Simulation summary

GW (G0W0 from PBE) predicts that germanium disulfide-II has a calculated band gap of 3.5 eV. Measurements on GeS2 (amorphous) find an optical gap of 3.07 eV.

LDA gives hexagonal LaFe$_5$ intermetallic (space group P6/mmm) a calculated band gap of 0.0 eV.

r2SCAN predicts that monoclinic PbSi$_5$Ge$_6$ (space group C2) has a volume of 23 Å³ per atom.

r²SCAN+D3(BJ) gives demicheleite-(Cl) (bismuth sulfochloride) (space group Pnma) (at 1.5 GPa) an electron effective mass of 0.75 electron masses.

LDA predicts that bct tin (space group I4/mmm) (started as I4/mmm) has a density of states within about 0.2 eV of the Fermi level of 0.519 states/eV per atom, a mean Fermi velocity of 15.88 10⁵ m/s, a shear modulus (Hill average) of 12.16 GPa, a Young's modulus (Hill average) of 34.04 GPa, an energy relative to the β-tin structure of 67.84 meV/atom and a Poisson's ratio (Hill average) of 0.400. Experiment gives Sn (I41/amd) a Young's modulus of 50 GPa (293 K, annealed). Experiment gives Sn (tetragonal, I41/amd) a Poisson's ratio of 0.33 (298 K). Experiment gives Sn (β-Sn (white), I41/amd) a shear modulus of 19.9 GPa.

CHGNet 0.3.0 (machine-learned potential) gives wurtzite boron phosphide a volume of 12 Å³ per atom. In experiments on BP (F-43m), the volume is 11.77 Å³/atom (diffraction).

PBEsol gives hexagonal Y$_2$SSe$_2$ (space group P-6m2) a hole mass (harmonic mean over directions) of 0.277 m_e, a shear modulus (Hill average) of 15.46 GPa, a Young's modulus (Hill average) of 42.71 GPa, an elastic constant C11 of 92.04 GPa and an elastic constant C12 of 77.97 GPa.

MACE-MPA-0 (machine-learned potential) predicts that B20 NiSi (space group P213) (-4.5% uniaxial strain along [111]) has a volume of 11 Å³ per atom. As measured, unstrained NiSi (Pnma) has a volume of 12.10 Å³/atom (diffraction).

HSE06 predicts that tetragonal lanthanum lutetium vanadium oxide LaLuV$_2$O$_8$ (space group I-4m2) has a calculated band gap of 4.4 eV.

PBE predicts that wurtzite SnC (space group P63mc) (+0.75% biaxial strain in the (0001) plane) has a volume of 17 Å³ per atom.

MACE-MPA-0 (machine-learned potential) gives hexagonal barium strontium platinum oxide BaSrPt$_2$O$_6$ (space group P-6m2) a volume of 15 Å³ per atom.

LDA gives orthorhombic tungsten molybdenum silicide WMoSi$_4$ (space group Cmmm) a density of states within about 0.2 eV of the Fermi level of 0.082 states/eV per atom.

PBEsol gives InGaP2 (space group Aem2) a formation energy of -0.3 eV per atom.

r2SCAN predicts that Sr4La2Mn6O13 (space group Fmmm) has a magnetic moment of 0.4 μB per atom.

r2SCAN gives monoclinic indium gallium aluminum arsenide InGa$_2$Al$_2$As$_5$ (space group Cm) (+1% biaxial strain in the (001) plane) a calculated smallest direct gap of 1.217 eV.

r2SCAN predicts that trigonal TiSiC$_2$ (space group P3m1) has a hole mass (harmonic mean over directions) of 0.668 m_e.

WC predicts that cubic PZT 50/50 (Pb$_2$ZrTiO$_6$) (space group Fm-3m) has a calculated smallest direct gap of 2.431 eV.

PBE gives hexagonal Laves phase ZrOs$_2$ a volume of 17 Å³ per atom. Measurements on it find a volume of 16.57 Å³/atom (diffraction).

PBE gives Hf3NbN4 (space group R-3m) (-2% biaxial strain in the (0001) plane) a volume of 11 Å³ per atom.

PBE gives GaAlAsSb (space group P3m1) (+0.8% biaxial strain in the (0001) plane) an energy relative to the unstrained cell of 1.288 meV/atom and a mean in-plane stress, positive in tension of 1.008 GPa.

HSE06 predicts that pyrite-type platinum diarsenide has a calculated band gap of 0.7 eV. When PtAs2 (Pa-3) is measured, the band gap is 0.8 eV (polycrystal, thermal gap, approximate, sintered sample, from 700-1000 K data, resistivity vs temperature).

PBEsol gives monoclinic lithium beryllium silicate (Li$_2$BeSiO$_4$) (space group Pc) a calculated smallest direct gap of 6.229 eV.

r²SCAN+rVV10 predicts that WCr3Al2C2 (space group P3m1) has a calculated band gap of 0.0 eV.

HSE06@PBE predicts that monoclinic Bi$_4$PO$_4$Cl (space group C2/m) has a calculated smallest direct gap of 0.982 eV.